DFT results

[r²SCAN+SOC] ordered Ba0.25Sr0.5Ca0.25Te (P2/m, No. 10): calculated band gap = 1.77 eV
[HISS] ScPt2Zn (Fmmm, No. 69): calculated band gap = 0.00 eV
[r2SCAN meta-GGA] ordered LiMg0.5Zn0.5N (R3m, No. 160): calculated band gap = 1.94 eV
[HSE06 hybrid DFT] ordered In0.25Ga0.25Al0.5Sb (C2/m, No. 12): calculated band gap = 0.00 eV
[HSE06 hybrid DFT] Mg3BN3 (P4/mmm): calculated band gap = 1.28 eV
[HSE06 hybrid DFT] chalcostibite CuSbS2 (Pnma), -2.4% biaxial strain in the (001) plane, other dimensions held: calculated band gap = 1.79 eV; vs experiment: CuSbS2 (Pnma): optical gap 1.4 eV (taken as an indirect edge, at an unstated temperature, by diffuse reflectance, on a powder)
[r²SCAN50] rocksalt zinc(II) oxide (Fm-3m, No. 225), ε_[001] = -0.5%, uniaxial: calculated band gap = 6.64 eV; vs experiment: unstrained ZnO (P63mc): band gap 3.2 eV (bulk)
[r2SCAN meta-GGA] trigonal lithium hexafluorozirconate: calculated band gap = 7.50 eV
[r2SCAN meta-GGA] Y2Al (I4/mcm, No. 140): calculated band gap = 0.00 eV
[HSE06 hybrid DFT] HfV2Rh9 (P-3m1, No. 164), biaxially strained by +1.6% in the (0001) plane, cell otherwise fixed: calculated band gap = 0.00 eV
[r2SCAN meta-GGA] Mg3BeN2O (P4/mmm, No. 123): calculated band gap = 1.79 eV
[HSE06 hybrid DFT] HgZn5S4Te2 (R3), +1.5% shear strain between [11-20] and [0001]: calculated band gap = 1.53 eV
[WC] ScAl2N3 (I-4m2, No. 119), uniaxially strained by +2% along [001], zero transverse strain: calculated band gap = 2.31 eV
[HLE16] HfZrNiS4 (Cm, No. 8), biaxially strained by -1% in the (001) plane: calculated band gap = 0.24 eV
[WC] CsLiGeF6 (P312), +3% biaxial strain in the (0001) plane: calculated band gap = 6.08 eV
[B1WC] ordered Rb0.5K1.5Se (P-4m2, No. 115): calculated band gap = 2.92 eV